## DyMoB4 (dysprosium molybdenum boride) (space group Pbam), (010) surface plane, outermost layer B, subsurface B and Dy, from the bulk band edges
r2SCAN meta-GGA results
remark: 4f levels left out
ionization energy: 4.43 eV

## B2 BaTe(100) surface, outermost layer a half layer of Te, subsurface Ba, from the bulk band edges
HSE06 hybrid DFT results
ionization energy: 5.95 eV
experiment: BaTe (cubic, Fm-3m): ionisation energy 4.8 eV (298 K, photoelectric threshold)

## Ti3SnO8 (titanium tin oxide) (space group P2), (100) surface plane, outermost layer 2 O, subsurface TiSn, from the bulk band edges
HSE06 hybrid DFT results
ionization energy: 9.03 eV

## Ga2Se5 (gallium selenide) (space group C2/m), (001) surface plane, outermost layer a half layer of Se, subsurface Se and GaSe, from the bulk band edges
r2SCAN+rVV10 results
ionization energy: 5.65 eV

## clinopyroxene Ge2InNaO6(110) surface, outermost layer O, subsurface InO, from the bulk band edges
HSE06 hybrid DFT results
ionization energy: 8.46 eV

## SrZnNiF6 (space group P-31c), (10-10) surface, ending in Zn (out of ZnNi) over half a plane of F, half a plane of F, Ni (out of ZnNi) and Sr2F4, from the bulk band edges
r2SCAN+U results
ionization energy: 7.47 eV

## HNdO(100) surface (space group P4/nmm), outermost layer HO, subsurface 2 Nd, from the bulk band edges
HSE06 hybrid DFT results
remark: 4f levels left out
ionization energy: 4.67 eV

## rutile O2Ti(100) surface, outermost layer O, subsurface Ti, from the bulk band edges
r2SCAN meta-GGA results
ionization energy: 7.77 eV
experiment: O2Ti (P42/mnm): ionisation energy 7.67 eV (single crystal, (110) face, UPS work function plus XPS valence-band edge)

## Li2SnS3 (space group C2/c), (13-3) surface, ending in Li2SnS3 over Li2SnS3, from the bulk band edges
r2SCAN meta-GGA results
ionization energy: 6.08 eV

## Ba4C4F2MgN8(100) surface (space group P21/c), outermost layer N, subsurface C, from the bulk band edges
r2SCAN meta-GGA results
ionization energy: 5.89 eV

## Ba2MgH6 (barium magnesium hydride) (space group P-3m1), (0001) surface plane, outermost layer Ba, subsurface 3 H, from the bulk band edges
HSE06 hybrid DFT results
ionization energy: 4.11 eV

## ordered Ga0.25Al0.75Sb(100) surface (space group P-43m), outermost layer a half layer of Al, subsurface 2 Sb, from the bulk band edges
HSE06 hybrid DFT results
ionization energy: 4.70 eV